With BEEF-vdW, we obtain for PbPt3Si2Ti3 [Imm2, no. 44] a computed lowest direct band-gap energy E_dir of 0.948 eV.
Calculations on Bi3CsMg4 [P4/mmm, no. 123] with AM05 yield a computed lowest direct band-gap energy E_dir of 0.671 eV.
Calculations on BrCl3Hf [Pmn2_1, no. 31] with B3LYP yield a computed lowest direct band-gap energy E_dir of 5.953 eV.
Calculations on NaHgBiBr3Cl3 [P1] with GGA-PBEsol (remark: doubtful: two programs disagree under PBEsol) yield a computed lowest direct band-gap energy E_dir of 3.010 eV.
Calculations on La2MgO6Si [I4/m, no. 87] (-2.4% biaxial strain in the (001) plane) with DD-r2SCANH+SOC yield a computed lowest direct band-gap energy E_dir of 5.689 eV.
Calculations on Al3InN5Sc [R3m, no. 160] (+1.2% uniaxial strain along [0001]) with HSE yield a computed lowest direct band-gap energy E_dir of 2.630 eV, a strain-induced change in total energy of 1.866 meV atom⁻¹ and a uniaxial stress (+ tensile, − compressive) of 4.113 GPa.
With LDA (VWN), we obtain for Mg3N2 [R-3c] (+0.5% uniaxial strain along [0001]) a computed lowest direct band-gap energy E_dir of 1.359 eV. In experiments on unstrained Mg3N2 (anti-bixbyite, Ia-3), the band gap is 2.8 eV.
Calculations on cubic AsGa (+4.5% uniaxial strain along [001]) with r2SCANh yield a computed lowest direct band-gap energy E_dir of 1.134 eV. Experimentally, unstrained AsGa (cubic, F-43m) has a band gap of 1.4 eV (298 K).
With HSE, we obtain for Rb3KSe2 [P-4m2] (on the lattice of Rb3KS2) a computed lowest direct band-gap energy E_dir of 2.975 eV.
Calculations on AsPRu [Pmn2_1, no. 31] (+2% biaxial strain in the (001) plane) with HSE yield a computed lowest direct band-gap energy E_dir of 1.493 eV.
Calculations on zinc blende FLi [F-43m, no. 216] with GGA-PBEsol yield a computed lowest direct band-gap energy E_dir of 7.722 eV. As measured, FLi (NaCl structure, Fm-3m) has a band gap of 13.6 eV.
Calculations on kesterite Cu2Se4SnZn (-1% uniaxial strain along [001]) with HSE yield a computed lowest direct band-gap energy E_dir of 0.765 eV. Measurements on unstrained Cu2Se4SnZn (I-4) find a band gap of 1.0 eV.